DFT results

Crystal	Symmetry	Case	Method	Remark	Result	observed
Pt3Co3Fe2	P-4m2, no. 115	+0.8% biaxial strain in the (001) plane	AM05	-	net spin moment 1.49 Bohr magnetons per atom	-
B20 CoGe	P213	+3.6% shear strain between [001] and [110]	DFT-PBEsol	-	average nearest-neighbor distance ⟨dNN⟩ 2.360 Å; shortest bond length from Ge to its first coordination sphere 2.337 Å; d_max from Ge to its first coordination shell 2.886 Å	-
nickel(II) metaphosphate	P-31m, no. 162	-	WC	not the ground state	net spin moment 0.22 Bohr magnetons per atom	-
Al4InAs4Sb	Imm2, no. 44	-2.4% uniaxial strain along [100]	DFT (LDA)	-	unit-cell parameter a 4.017 Å; b 4.118 Å; unit-cell parameter c 29.42 Å; ρ_calc 4.396 g/cm^3; average nearest-neighbor distance ⟨dNN⟩ 2.480 Å; shortest bond length from Al to its first coordination sphere 2.442 Å	-
Al2Ni2Hf	Pbcm, no. 57	-	DFT-PBE	-	maximum spin magnetic moment on a single atom 0.000 μB	-
Cd3Nb2Sb4	P-43m, no. 215	-	DFT (LDA)	-	near-Fermi-level density of states (DOS, window half-width ≈ 0.2 eV) 0.787 states/eV per atom	-
GeSi3O8	C2/m	+2% uniaxial strain along [001]	SevenNet-l3i5 (machine-learned potential)	-	E(ε) − E(0) 2.756 meV per atom; σ (uniaxial, tension positive) 5.290 GPa	-
TiHfN2	Pmmn, no. 59	at 3 GPa	DFT-PBE	-	total DOS at the Fermi energy 0.296 states/eV per atom	-
AlGa5Sb6	P3m1, no. 156	+1.5% biaxial strain in the (11-20) plane	DFT-PBEsol	-	E(ε) − E(0) 3.782 meV per atom; mean in-plane stress σ∥ (positive = tensile) 1.428 GPa	-
ReNbS4	P-6m2, no. 187	-	PBE+D3(BJ)	-	net spin moment 0.04 Bohr magnetons per atom	-
NbFeCaPbO6	F-43m, no. 216	-	DFT-PBE	doubtful: the gap is so narrow that the bands may be crossed or inverted	calculated band gap 0.05 eV	-
VW4N5	I4/m, no. 87	on the lattice of Nb4VN5	DFT (LDA)	-	near-Fermi-level density of states (DOS, window half-width ≈ 0.2 eV) 0.596 states/eV per atom; electron spin polarization in an energy window around EF 50.10 %; maximum spin magnetic moment on a single atom 1.630 μB	-
Ru2Fe2Al3C2	P4/mmm	-	DFT-PBE	-	net spin moment 0.13 Bohr magnetons per atom	-
SnTiSi2O8	P3, no. 143	P3 order with 100% unlike pairs	DFT-PBE	-	total energy minus that of the P3 configuration in which 25% of pairs are unlike -17.98 meV per atom	-
TaMoN2	P63/mmc, no. 194	-	MACE-MPA-0 (machine-learned potential)	-	formation enthalpy -0.69 eV per atom	-
GaSn3	Fm-3m	-	revPBE	-	calculated band gap 0.00 eV	-
PbCuLiN2	P-4m2, no. 115	at 8 GPa	revPBE	-	calculated band gap 0.00 eV	-
RuH3	R-3c	at 12 GPa	DFT-PBE	-	net spin moment 0.00 Bohr magnetons per atom	-
epsilon-FeSi	P213	+0.8% biaxial strain in the (001) plane	DFT-PBEsol	without LO-TO splitting	ω_max(Γ) 476 cm-1	unstrained FeSi (cubic B20, P213): highest zone-centre phonon 454 cm⁻¹ (single crystal, 4 K, far-infrared reflectivity)
In5N2As3	C2, no. 5	-	PET-MAD-S 1.6 (machine-learned potential)	-	average volume per atom 22.3 Å³/atom	-
ZnHgSe2	P63mc, no. 186	-	DFT (LDA)	-	frequency of the lowest Γ-point optical mode (negative values denote imaginary frequencies) 22.28 cm-1	-
VPbCO	P3m1, no. 156	+2.25% shear strain between [1-100] and [0001]	DFT (r2SCAN)	-	total DOS at the Fermi energy 0.170 states/eV per atom; average band velocity magnitude at EF 6.236 10⁵ m/s	-
VTiBa2S6	P-3m1, no. 164	+1.5% biaxial strain in the (0001) plane	DFT-PBEsol	-	calculated band gap 0.00 eV	-
indium(II) sulfide	-	ultrathin sheet, -1.5% uniaxial strain in its plane, at right angles to a shortest lattice vector	HSE06@PBE	-	calculated band gap 2.89 eV	-
C	R-3m	-	rVV10	-	ρ_calc 2.181 g/cm^3; average nearest-neighbor distance ⟨dNN⟩ 1.426 Å; unit-cell parameter a 2.470 Å; unit-cell parameter c 20.77 Å; shortest C–X distance (X any atom) 1.426 Å	C (phase not stated): density 2.25 g/cm³
PdTa2S6	C2/m, no. 12	-	rev-vdW-DF2	-	formation enthalpy -1.07 eV per atom	-
B3 aluminium antimonide	-	-	DFT (LDA)	-	calculated band gap 1.12 eV	band gap 1.63 eV (zincblende)
cubic barium titanium oxide	Pm-3m, no. 221	-	DFT (r2SCAN)	-	average volume per atom 12.8 Å³/atom	volume 12.86 Å³/atom (diffraction)
zinc germanium dinitride	R3m, no. 160	+2.25% shear strain between [11-20] and [1-100]	SevenNet-l3i5 (machine-learned potential)	without LO-TO splitting	ω_max(Γ) 755 cm-1	unstrained ZnGeN2 (Pna21): highest zone-centre phonon 785.9 cm⁻¹ (single crystal, polarized micro-Raman)
Sn2Ge3Si3	Cm, no. 8	-	MACE-MPA-0 (machine-learned potential)	-	average volume per atom 24.7 Å³/atom	-
InSbTe3	-	ultrathin sheet	DFT-PBE	doubtful	electron affinity (EA) 4.54 eV	-
NbSSe	P3m1	+2.4% biaxial strain in the (0001) plane, other dimensions held	GFN1-xTB (tight binding)	-	near-Fermi-level density of states (DOS, window half-width ≈ 0.4 eV) 1.053 states/eV per atom; E(ε) − E(0) 8.745 meV per atom; mean in-plane stress σ∥ (positive = tensile) 3.139 GPa	-